Computed values

As measured, Cl (Cmce) at ambient pressure has a volume of 27.53 Å³/atom (22 K, diffraction). elemental chlorine (Cmce, No. 64) (under 3 GPa pressure) was studied in LDA, where its volume per atom equals 19.7 Å^3/atom. Within PET-OMat-S (machine-learned potential), Fe2Pt7 (Fmmm) is found to have a volume per atom of 15.0 Å^3/atom. Within HSE, CsBH2F2 (P-4m2) (Pmm2 order with 67% unlike pairs) is found to have a volume per atom of 18.2 Å^3/atom. Cd<sub>2</sub>Be<sub>3</sub>S<sub>5</sub> (I-4m2, No. 119) was studied in GGA-PBEsol, where its volume per atom equals 17.9 Å^3/atom. Within r²SCAN, Nb<sub>2</sub>Co<sub>3</sub>NiSi<sub>4</sub> (P-4m2, No. 115) is found to have a volume per atom of 12.7 Å^3/atom. Within r2SCAN+SOC, V<sub>3</sub>WTi<sub>2</sub>C<sub>6</sub> (P-3m1, No. 164) is found to have a volume per atom of 9.5 Å^3/atom. D03 triiron aluminide was studied in GGA-PBEsol, where its volume per atom equals 11.3 Å^3/atom. In experiments on Zr3O (R-3c), the volume is 17.83 Å³/atom (diffraction). Zr<sub>3</sub>O (R32, No. 155) was studied in GGA-PBEsol, where its volume per atom equals 17.4 Å^3/atom.